DFT results

Within r²SCAN, fcc copper is found to have a volume of 11.5 Å³/atom. When Cu (Fm-3m) is measured, the volume is 11.81 Å³/atom (diffraction).
Within PBE, B4Co5Sr2 (Fmmm) is found to have a volume of 12.2 Å³/atom.
Pb3SSi (P3m1) (at 2 GPa) was studied in PBE, where its volume equals 28.4 Å³/atom.
Zr2TaN3 (P-3m1) was studied in WC, where its volume equals 11.4 Å³/atom.